Computed values

Calculations on tetragonal cesium barium arsenide (CsBaAs) (No. 129) with PET-OMAD-S (machine-learned potential) yield an E$_{form}$ of -0.75 eV per atom.

With optPBE-vdW, we obtain for orthorhombic LaYSn$_{2}$ intermetallic (No. 38) an E$_{form}$ of -0.77 eV per atom.

Calculations on rhombohedral rubidium ruthenium oxide (RbRuO$_{3}$) (No. 166) with rMS-RPBEl (remark: doubtful: it includes the strain energy of another functional's geometry) yield an E$_{form}$ of -1.02 eV per atom.

Calculations on tetragonal europium rhodium silicide (EuRhSi) (No. 129) with SevenNet-0 (machine-learned potential) yield an E$_{form}$ of -0.92 eV per atom.

Calculations on Na2TiF6 (P-31m) with mBEEF yield an E$_{form}$ of -3.44 eV per atom.

With r2SCAN+rVV10, we obtain for trigonal Pb$_{6}$GeSn$_{5}$ (No. 156) (remark: doubtful: it includes the strain energy of another functional's geometry) an E$_{form}$ of 0.21 eV per atom.

Calculations on ZrNbAl (P63/mmc) with HSE06 yield an E$_{form}$ of -0.38 eV per atom.

With WC, we obtain for tetragonal YPd$_{5}$Sn intermetallic (No. 123) an E$_{form}$ of -0.68 eV per atom.

Calculations on hexagonal BaPtZn intermetallic (No. 194) with r²SCAN yield an E$_{form}$ of -0.74 eV per atom.

Calculations on trigonal magnesium mercury zinc telluride (Mg$_{2}$HgZn$_{5}$Te$_{8}$) (No. 156) with r2SCAN+rVV10 yield an E$_{form}$ of -0.59 eV per atom.

Calculations on Ta4TiC2N3 (P3m1) with LDA yield an E$_{form}$ of -1.08 eV per atom.

With HSE06, we obtain for wolframite-type NiWO$_{4}$ (remark: not the ground state; doubtful: the reference from which the result counts may be unsound) an E$_{form}$ of -1.96 eV per atom. Measurements on NiWO4 (P2/c) find a formation enthalpy of -1127 kJ/mol.

With PET-OMAD-S (machine-learned potential), we obtain for rhombohedral CaYAsS (No. 160) an E$_{form}$ of -1.83 eV per atom.

Calculations on tetragonal Fe$_{4}$Cu$_{5}$ intermetallic (No. 139) with MACE-MPA-0 (machine-learned potential) yield an E$_{form}$ of 0.13 eV per atom.

Calculations on tetragonal Ti$_{5}$WAu$_{2}$ intermetallic (No. 115) with PBEsol yield an E$_{form}$ of -0.33 eV per atom.

Calculations on tetragonal B$_{2}$NP (No. 115) with r²SCAN yield an E$_{form}$ of -0.36 eV per atom.

Calculations on monoclinic indium niobium oxide (InNbO$_{4}$) (No. 13) with LAK (remark: doubtful: it includes the strain energy of another functional's geometry) yield an E$_{form}$ of -2.55 eV per atom.

With PET-OMAD-S (machine-learned potential), we obtain for orthorhombic magnesium aluminum indium selenide (MgAlInSe$_{4}$) (No. 74) an E$_{form}$ of -0.82 eV per atom.

With WC, we obtain for orthorhombic barium tin oxide (Ba$_{2}$SnO$_{4}$) (No. 55) (remark: doubtful: it includes the strain energy of another functional's geometry) an E$_{form}$ of -2.30 eV per atom.

With TM, we obtain for D019 Ti3Sn (P63/mmc) (remark: doubtful: it includes the strain energy of another functional's geometry) an E$_{form}$ of -0.41 eV per atom.

With r²SCAN, we obtain for rhombohedral Na$_{2}$PbGeCl$_{6}$ (No. 146) an E$_{form}$ of -1.50 eV per atom.

Calculations on tetragonal MgZr$_{2}$Zn intermetallic (No. 123) with HSE06 yield an E$_{form}$ of -0.05 eV per atom.

Calculations on PbGeSi6 (R3m) with r²SCAN yield an E$_{form}$ of 0.16 eV per atom.

With r²SCAN, we obtain for Ge9C5 (R3m) an E$_{form}$ of 0.47 eV per atom.

Calculations on tetragonal copper cadmium tin telluride (Cu$_{2}$CdSnTe$_{4}$) (No. 121) with AM05 (remark: doubtful: it includes the strain energy of another functional's geometry) yield an E$_{form}$ of -0.08 eV per atom.

With PET-OMAD-S (machine-learned potential), we obtain for rhombohedral vanadium niobium carbide (VNbC) (No. 160) an E$_{form}$ of -0.46 eV per atom.

With SCAN, we obtain for trigonal rubidium sodium zinc phosphide (RbNaZn$_{2}$P$_{2}$) (No. 164) (remark: doubtful: it includes the strain energy of another functional's geometry) an E$_{form}$ of -0.52 eV per atom.

Calculations on tetragonal ZnGa$_{6}$SiN$_{8}$ (No. 111) with r²SCAN yield an E$_{form}$ of -0.67 eV per atom.

With MS-PBEl, we obtain for orthorhombic Ga$_{3}$AsS$_{2}$ (No. 71) an E$_{form}$ of -0.23 eV per atom.

Calculations on Ga5PSb4 (Imm2) with MS-PBEl (remark: doubtful: it includes the strain energy of another functional's geometry) yield an E$_{form}$ of -0.16 eV per atom.

With r²SCAN, we obtain for tetragonal CaNi$_{2}$Zn$_{2}$ intermetallic (No. 139) an E$_{form}$ of -0.18 eV per atom.

Calculations on tetragonal tantalum germanide (TaGe$_{2}$) (No. 139) with PET-OMat-S (machine-learned potential) yield an E$_{form}$ of -0.17 eV per atom.